Simulation summary

MoSeTe (P-6m2, #187), P-6m2 order with 7% unlike pairs / PBE+D3(BJ) / formation energy per atom -0.45 eV per atom
LaPd2 (P6/mmm, #191) / GGA-PBEsol / average DOS within approximately ±0.2 eV of the Fermi level 0.615 states/eV per atom / average Fermi velocity 4.151 10⁵ m/s
MoC (P3m1, #156) / DFT-LDA (remark: doubtful: the average over energy may be far from the value at the Fermi level itself, and can even change the other way) / average DOS within approximately ±0.4 eV of the Fermi level 0.436 states/eV per atom
ordered WS1.5Se0.5, two-dimensional (2D) nanosheet, +4% uniaxial strain along a shortest lattice vector, other dimensions held / r²SCAN / theoretical Eg^dir 1.608 eV
NaAlTe2 (I4/mcm), +1.5% uniaxial strain along [100] / GGA-PBE / E_strain -0.054 meV/atom / applied uniaxial stress (σ > 0 for tension) -0.038 GPa
tetragonal AgO, +3% biaxial strain in the (100) plane, other dimensions held / GGA-PBEsol / E_strain 10.73 meV/atom / average in-plane stress (tensile positive) 4.469 GPa
InY2AlN4 (P3m1, #156) / DFT-LDA / conduction-band effective mass 0.18 m_0
Sr3ZrTi2O9 (P-3m1, #164) / MACE-MPA-0+D3(BJ) (machine-learned potential) / mean atomic volume 12.8 A^3/atom
2H-SiC (P63mc, #186) / GW (G0W0 from PBE) / theoretical Eg^dir 4.903 eV; vs experimental value: SiC (3C, F-43m): smallest direct gap 6.0 eV (298 K)
ZrTiGe4O12 (C2) / GGA-PBE (remark: doubtful) / shortest center-to-vertex distance in the Ge coordination polyhedron 1.762 Å
Fe2Pt2Cu3 (I4/mmm, #139), on the lattice of Fe2Pt2Ni3 / GGA-PBEsol / magnetic moment per atom 0.84 μB per atom
TiMo2N3 (P-6m2) / PET-OMat-S (machine-learned potential) / lowest optical-branch frequency at the BZ center (negative for an imaginary mode) 90.77 1/cm
In4P3As (Pm) / GGA-PBEsol / transverse wave speed cT in a polycrystalline solid 2.465 km/s / θD from the mean sound velocity 276.2 K
PbSi6C4Ge3 (R3m, #160), on the lattice of SnSi6C4Ge3 / GGA-PBE / average DOS within approximately ±0.4 eV of the Fermi level 0.250 states/eV per atom
Ir2NiCuAl8 (C222) / SevenNet-0 (machine-learned potential) / formation energy per atom -0.58 eV per atom
TiTaRu2 (Fm-3m, #225) / AM05+SOC (remark: doubtful) / average DOS within approximately ±0.2 eV of the Fermi level 0.842 states/eV per atom
AlSb (Pa-3, #205) / WC (remark: doubtful: it includes the strain energy of another functional's geometry) / E − E(P1) -128.3 meV/atom
Ge3Si3N8 (R-3m), -1.2% uniaxial strain along [0001] / GGA-PBEsol / mean transverse normal strain 0.153 %
2H-Si0.5Ge0.5 / GGA-PBE / theoretical Eg^dir 0.390 eV
ordered Mg0.25Zn0.75O (P3m1, #156), -0.5% biaxial strain in the (10-10) plane / GGA-PBEsol / mean atomic volume 11.8 A^3/atom
CoPd (Pmmn, #59), +1.5% biaxial strain in the (010) plane / GGA-PBEsol / average DOS within approximately ±0.2 eV of the Fermi level 1.111 states/eV per atom / spin polarisation in the vicinity of the Fermi level -76.06 % / largest local magnetic moment (spin contribution) 1.854 μ_B / E_strain 2.060 meV/atom / average in-plane stress (tensile positive) 1.786 GPa; vs experimental value: unstrained CoPd (alloy, Fm-3m): ordered moment 2 μB (for Co, neutron diffuse scattering)
GaS (P-6m2, #187), +3% biaxial strain in the (0001) plane, other dimensions held / DFT-LDA / E_strain 16.03 meV/atom / average in-plane stress (tensile positive) 4.114 GPa
Al3PAsSb (Imm2, #44) / BLYP / reciprocal of the direction-averaged inverse hole effective mass 0.224 m_0
Ni3In2Bi2 (C2/m, #12), +1.5% biaxial strain in the (100) plane / optB88-vdW / average DOS within approximately ±0.2 eV of the Fermi level 0.588 states/eV per atom
Ga2AlP3 (P3m1, #156) / GGA-PBEsol / theoretical Eg^dir 1.439 eV
GeTi2SnO6 (P4/mmm) / HSE / theoretical Eg 2.38 eV
Li2PdH4 (I4/mmm, #139) / HSE06@PBE / theoretical Eg 2.09 eV
cubic double perovskite Ba2YNbO6, +1% biaxial strain in the (111) plane / GGA-PBE / E_strain 2.238 meV/atom / average in-plane stress (tensile positive) 2.305 GPa
NaBiCl4, sheet, +2% biaxial strain in its plane / GGA-PBEsol / EA 4.78 eV
In3Ag5O4 (C2/m, #12) / SevenNet-0 (machine-learned potential) / compression modulus 46 GPa
Ba2TiPbO6 (P4/mmm, #123) / GGA-PBEsol / conduction-band effective mass 0.30 m_0
NbMo3S8 (P-6m2, #187), +0.75% uniaxial strain along [0001] / GFN1-xTB (tight binding) (remark: doubtful: it relaxed to a cell whose proportions differ from the given one's by over 8%) / mean atomic volume 17.5 A^3/atom